Simulation summary

Calculations on TaW<sub>2</sub>S<sub>3</sub>Se<sub>3</sub> (No. 8) with PET-MAD-S 1.6 (machine-learned potential) (remark: doubtful: it includes the strain energy of another functional's geometry) yield a formation energy of -0.88 eV per atom. Calculations on LaRu<sub>2</sub>GeSi (No. 107) with DFT-PBEsol yield a formation energy of -0.79 eV per atom. Calculations on MnFe<sub>3</sub>Co (No. 8) with DFT-r2SCAN (remark: doubtful) yield a formation energy of -0.02 eV per atom. With optPBE-vdW, we obtain for Ti2V2Mn (I4/mmm) (remark: doubtful: it includes the strain energy of another functional's geometry) a formation energy of -0.10 eV per atom. Calculations on Au<sub>2</sub>Ag<sub>2</sub>SnBi (No. 107) with DFT-r2SCAN yield a formation energy of -0.02 eV per atom. With LAK, we obtain for Li<sub>4</sub>OBrCl (No. 63) (remark: doubtful: it includes the strain energy of another functional's geometry) a formation energy of -2.01 eV per atom. With DFT-HSE06, we obtain for CaMnSb2 (P4/nmm) (remark: not the ground state; doubtful: it includes the strain energy of another functional's geometry) a formation energy of -0.51 eV per atom. With DFT-PBEsol, we obtain for Al<sub>2</sub>Se<sub>3</sub> (No. 109) a formation energy of -0.80 eV per atom. When Al2Se3 (phase not stated) is measured, the formation enthalpy is -135 kcal/mol (298 K). Calculations on Co<sub>6</sub>BSi<sub>2</sub> (No. 189) with SevenNet-0 (machine-learned potential) (remark: doubtful: it relaxed to a cell whose proportions differ from the given one's by over 8%) yield a formation energy of -0.43 eV per atom. With DFT-r2SCAN, we obtain for HfIrIn (P-62m) a formation energy of -0.69 eV per atom. Calculations on Cu<sub>2</sub>SnS<sub>3</sub> (No. 36) with PET-MAD-S 1.6 (machine-learned potential) yield a formation energy of -0.44 eV per atom. Experiment gives Cu2SnS3 (Cc) a formation enthalpy of -263.8 kJ/mol (powder, measured enthalpy of 2CuS + SnS reaction). Calculations on LiAuH<sub>2</sub> (No. 166) with PET-OMAD-S (machine-learned potential) yield a formation energy of -0.27 eV per atom. With DFT-r2SCAN, we obtain for BaSbAs (No. 11) a formation energy of -0.95 eV per atom. With DFT-PBEsol, we obtain for AgAu<sub>3</sub>Sn<sub>2</sub>S<sub>4</sub>Te<sub>2</sub> (No. 1) a formation energy of -0.09 eV per atom. Calculations on a sheet of Ge6SnTe8 (R-3) (1 layer) with rev-vdW-DF2 yield a formation energy of 0.09 eV per atom. Calculations on CuInSn (No. 129) with DFT-r2SCAN yield a formation energy of 0.00 eV per atom. Calculations on Hf3TiN4Se2 (Cm) with DFT-HSE06 (remark: doubtful: it includes the strain energy of another functional's geometry) yield a formation energy of -1.67 eV per atom. With r²SCAN+D4, we obtain for PaO2 (Fm-3m) a formation energy of -3.88 eV per atom. Calculations on Ag<sub>2</sub>PbSnCl<sub>6</sub> (No. 146) with DFT (LDA) (remark: doubtful: it includes the strain energy of another functional's geometry) yield a formation energy of -0.93 eV per atom. Calculations on C<sub>6</sub>NH<sub>6</sub>Br<sub>3</sub> (No. 11) with r²SCAN+D3(BJ) yield a formation energy of -0.20 eV per atom. Calculations on Hf<sub>3</sub>Zr<sub>3</sub>S<sub>2</sub>Se<sub>10</sub> (No. 8) with DFT (LDA) (remark: doubtful: it includes the strain energy of another functional's geometry) yield a formation energy of -1.39 eV per atom. Calculations on TaTi4Pt3 (Cmmm) with DFT-HSE06 (remark: doubtful: it includes the strain energy of another functional's geometry) yield a formation energy of -0.73 eV per atom. Calculations on Zr<sub>5</sub>NbC<sub>6</sub> (No. 12) with DFT-r2SCAN yield a formation energy of -1.02 eV per atom. With MACE-MPA-0 (machine-learned potential), we obtain for Cd<sub>2</sub>ZnSeTe<sub>2</sub> (No. 8) a formation energy of -0.54 eV per atom.